DFT results

Within vdW-DF-cx, orthoferrite SmFeO₃ [#62] is found to have an atomic volume of 11.5 A^3/atom. In experiments on it, the volume is 11.64 Å³/atom (296 K, diffraction).